Simulation summary

formula & symmetry & case & experiment & functional & remark & result \\
\hline
La$_{2}$PdNiSb$_{2}$ & P-6m2 & - & - & r2SCAN & - & mean density of states in a window of roughly ±0.2 eV centred on E$_{F}$ 0.407 states/eV per atom; ħω_p (directional average) 1.569 eV; Drude ħω_p (ab-plane component) 1.845 eV; bare c-axis plasma frequency ω$_{p}$,c 0.755 eV; direction-averaged ρλ 75.23 10⁻¹⁶ Ω m²; basal-plane resistivity scaling figure of merit (ρ$_{0λ}$) 56.95 10⁻¹⁶ Ω m² \\
CaLa$_{2}$ZrO$_{6}$ & R-3 & - & - & SG4 & - & B$_{0}$ 99 GPa \\
TiIrAgAl$_{6}$ & P4mm & - & - & PET-OMat-S (machine-learned potential) & without LO-TO splitting & top zone-centre optical mode 371 cm⁻¹ \\
MoNi$_{3}$ & Pmmm & - & - & r2SCAN+rVV10 & - & mean density of states in a window of roughly ±0.2 eV centred on E$_{F}$ 0.972 states/eV per atom; Fermi velocity averaged over the Fermi surface 3.055 10⁵ m/s \\
Al$_{3}$N$_{2}$Sb & I-4m2 & - & - & PBEsol & - & cell volume per atom 16 Å3/atom \\
AgTlTe & Pnma & - & volume = 27.44 Å³/atom (diffraction) & PET-OMAD-S (machine-learned potential) & - & cell volume per atom 27 Å3/atom \\
SrZrO$_{3}$ & R-3c & - & - & SOGGA11-X & - & calculated band gap E$_{g}$ 7.5 eV \\
Sc2Se3 & C2/m & - & - & PET-OMat-S (machine-learned potential) & - & softest optical mode frequency at q = 0 (negative if unstable) 88.66 cm⁻¹; κ$_{l}$,avg (300 K) 3.387 W m⁻¹ K⁻¹; direction-averaged lattice contribution to the thermal conductivity at 300 K with every element isotopically pure 3.426 W m⁻¹ K⁻¹ \\
Rb$_{2}$Be$_{2}$Br$_{5}$Cl & Cm & - & - & evGW@r2SCAN & - & calculated band gap E$_{g}$ 7.6 eV \\
Al3P2Sb & Imm2 & - & - & PET-OMAD-S (machine-learned potential) & - & B$_{0}$ 70 GPa \\
ZnN6 & P21/c & +1% biaxial strain in the (001) plane & - & r2SCAN+D3(BJ)-ATM & - & cell volume per atom 14 Å3/atom \\
KCd$_{2}$InSe$_{2}$S$_{2}$ & Fmm2 & - & - & PBEsol & doubtful & direction-averaged optical dielectric constant 6.221; isotropically averaged refractive index n(λ → ∞) 2.494 \\
Ag2BeGeSe4 & I-42m & - & - & PET-OMat-S (machine-learned potential) & - & formation energy per atom -0.3 eV/atom \\
Ti$_{2}$MoAl$_{2}$ & Amm2 & - & - & PBEsol & - & formation energy per atom -0.2 eV/atom \\
Ca$_{2}$PtNiGe$_{2}$ & P-4m2 & - & - & PBEsol & - & B$_{0}$ 67 GPa \\
Ti2NiAu & P4mm & +2.4% biaxial strain in the (100) plane & - & HSEsol & - & mean density of states in a window of roughly ±0.2 eV centred on E$_{F}$ 0.481 states/eV per atom; Fermi velocity averaged over the Fermi surface 4.305 10⁵ m/s; strain-induced change in total energy 10.91 meV/atom; average in-plane normal stress (+ tensile, − compressive) 4.970 GPa \\
Al$_{6}$P$_{5}$As & P-4m2 & -0.8% uniaxial strain along [001] & - & RS-DDH & - & calculated band gap E$_{g}$ 2.1 eV \\
VZrCN & R-3m & - & - & r2SCAN & - & cell volume per atom 11 Å3/atom \\
Mg$_{2}$AgAu$_{4}$ & I4/mmm & - & - & PET-OMat-S (machine-learned potential) & without LO-TO splitting & top zone-centre optical mode 240 cm⁻¹ \\
Cu$_{2}$CdSnSe$_{3}$S & Cm & - & - & HSE06 & - & calculated band gap E$_{g}$ 0.8 eV \\
Nb$_{2}$Ti$_{2}$GeSi & P4mm & - & - & MACE-MPA-0 (machine-learned potential) & - & C44 84.82 GPa; Poisson's ratio (Voigt–Reuss–Hill average) 0.313; longitudinal wave velocity of the polycrystalline aggregate 6.004 km s⁻¹; aggregate shear-wave velocity V$_{S}$ 3.135 km s⁻¹; Debye temperature from elastic constants 415.3 K \\
YSc3As3S & Amm2 & - & - & PET-OMAD-S (machine-learned potential) & - & formation energy per atom -1.6 eV/atom \\
MgTa2C & R3m & - & - & r2SCAN & - & electrical resistivity at 300 K 38 μΩ·cm \\
Ti$_{2}$Rh & I4/mmm & -3.6% biaxial strain in the (001) plane, other dimensions held & unstrained Ti2Rh (phase not stated): band gap = 0 eV (a metal, no gap) & PBEsol & - & calculated band gap E$_{g}$ 0.0 eV \\
InZn & I4$_{1}$/amd & on the lattice of InSn & - & AM05 & - & mean density of states in a window of roughly ±0.2 eV centred on E$_{F}$ 0.484 states/eV per atom; Fermi velocity averaged over the Fermi surface 12.15 10⁵ m/s \\
zinc-blende AlP & F-43m & -1.6% biaxial strain in the (111) plane & - & r2SCAN & - & cell volume per atom 20 Å3/atom \\
RbNbS$_{2}$ & P-6m2 & - & - & MGGAC & doubtful & average electron effective mass 0.47 mₑ \\
Al3Ga2P3Se3 & Pmm2 & - & - & rSCAN & - & formation energy referenced to the Pmm2 phases of Ga$_{5}$P$_{3}$Se$_{3}$ and Al$_{5}$P$_{3}$Se$_{3}$ -7.261 meV/atom \\
In3As2Sb & Imm2 & - & - & r2SCAN & - & cell volume per atom 31 Å3/atom \\
Ti$_{3}$Pd & I4/mmm & - & - & EAM (force field) & doubtful: it relaxed to a cell whose proportions differ from the given one's by over 8% & cell volume per atom 17 Å3/atom \\
CsAuMnTe$_{2}$ & Cmme & - & - & HSE06 & not the ground state & formation energy per atom -0.8 eV/atom \\
Dy$_{2}$CN$_{2}$O$_{2}$ & P-3m1 & on the lattice of La2CN2O2 & - & PBEsol+SOC & - & net magnetic moment μ 1.4 Bohr magnetons per atom \\